hybrid DFT (HSE06) predicts that a Br-for-S substitution (Br_S) (site 3 of 3) in Ag2PbGeS4 in #40 (4.17% Br doping) has a computed largest spacing between adjacent energy levels near the Fermi level of 1.563 eV and a computed occupied-unoccupied gap of 0.000 eV. In the lab, undoped Ag2PbGeS4 (orthorhombic, Ama2) shows a band gap of 1.68 eV. hybrid DFT (HSE06) gives the (010) surface of MgZn3S4 in Cm (7.7 Å film) a computed electronic band gap of 3.92 eV. When Zn0.75Mg0.25S (alloy, P63mc) is measured, the band gap is 3.95 eV (film, 300 K, optical transmission). MACE-MPA-0 (machine-learned potential) predicts that a Hf-for-Y substitution (Hf_Y) in MgYAg6 in #12 (1/4 substitution) has a substitution energy E_sub of 1.10 eV. AM05 gives a Tl-for-Cd substitution (Tl_Cd) in MgCdHg2S4 in #121 (1/8 substitution) (remark: doubtful: the moment doesn't fit the electron count, so bands are partly filled on this k-mesh) a cell spin magnetic moment of 0.750 μ_B and a maximum atom-resolved spin moment of 0.145 μ_B. hybrid DFT (HSE06) predicts that a Sc-for-Nb substitution (Sc_Nb) (6-fold site) in Nb3B2 in #127 (1/18 substitution) has an average DOS within approximately ±0.4 eV of the Fermi level of 0.283 states/eV per atom. hybrid DFT (HSE06) gives the (100) surface of MnPd10 in C2/m (13.4 Å film) an average DOS within approximately ±0.2 eV of the Fermi level of 0.455 states/eV per atom, a spin polarisation in the vicinity of the Fermi level of -62.19 % and a maximum atom-resolved spin moment of 4.408 μ_B. PET-OMat-S (machine-learned potential) gives the neutral Al vacancy (V_Al) (site 3 of 4) in In3GaAl4N8 in #6 (pure-element reservoirs, 32-atom supercell) an E_f of 8.70 eV. DFT (LDA) gives a sheet of CuClI in C2/m (1 layer) an average DOS within approximately ±0.2 eV of the Fermi level of 0.727 states/eV per atom. DFT (r2SCAN) predicts that W2NiIr3Co2 in Pm has a Debye temperature from elastic constants of 412.7 K. DFT-PBEsol predicts that SrScAs in #139 (remark: without LO-TO splitting) has a maximum zone-center phonon frequency (no LO-TO splitting) of 248 cm-1. BEEF-vdW gives a neutral Sb vacancy (site 2 of 3) in La4Ni3Sb8 in Fmm2 (30-atom cell) an average DOS within approximately ±0.4 eV of the Fermi level of 0.584 states/eV per atom. mTASK gives a W-for-La substitution (W_La) in rhombohedral perovskite LaGaO3 (1/6 substitution) a computed largest spacing between adjacent energy levels near the Fermi level of 2.135 eV and a computed occupied-unoccupied gap of 1.997 eV. In experiments on undoped LaGaO3 (Pnma), the band gap is 4.4 eV. TM predicts that MgHf2C in R-3m (remark: doubtful: it includes the strain energy of another functional's geometry) has a ΔEf of -0.56 eV atom⁻¹. r2SCAN+D3(BJ) predicts that kermesite (Sb2OS2) in P-1 has a ΔEf of -0.76 eV atom⁻¹. DFT (r2SCAN) predicts that Mg5Zr2Ta2 in #71 has a ρ of 5.757 g/cm^3, a ⟨dNN⟩ of 2.927 angstrom, a unit-cell edge length a of 3.689 angstrom, a length of lattice vector b of 10.15 angstrom, a unit cell dimension c of 10.26 angstrom and an average bond length from Zr to its 12 closest atoms of 3.117 angstrom. r2SCAN+D3(BJ) predicts that a freestanding sheet of Ti3VTe8 in #166 (1 monolayer) has a magnetization M of 0.14 Bohr magnetons per atom. DFT (LDA) predicts that a Si-for-Sn substitution (Si_Sn) in NiAs-type PtSn (1/24 substitution) (remark: doubtful: it includes the strain energy of another functional's geometry) has a substitution energy E_sub of 0.24 eV. SCAN+rVV10 gives the neutral Te vacancy (V_Te) (next to 1 Cu and 2 Pt) in PtCuTe4 in #10 (pure-element reservoirs, 48-atom supercell) (remark: doubtful: it includes the strain energy of another functional's geometry) an E_f of 1.42 eV. hybrid DFT (HSE06) gives a Sn-for-Ge substitution (Sn_Ge) in ZrPdGe in #62 (1/8 substitution) a computed occupied-unoccupied gap of 0.000 eV. hybrid DFT (HSE06) gives La2Pd2Au3 in #12 (remark: doubtful: it includes the strain energy of another functional's geometry) a ΔEf of -0.87 eV atom⁻¹. DFT-PBEsol gives Ca6TiO8 in #225 a static k value of 16.2. DFT-PBEsol predicts that Y3Ru2In in #123 has a K0 of 96 GPa. r2SCAN+D3(BJ) gives a sheet of HgHI in P1 (2 layers) (remark: doubtful) a mh* (harmonic average over directions) of 4.091 m0. hybrid DFT (HSE06) predicts that Li3SbS4 in #121 has a computed largest spacing between adjacent energy levels near the Fermi level of 3.400 eV and a computed occupied-unoccupied gap of 3.400 eV.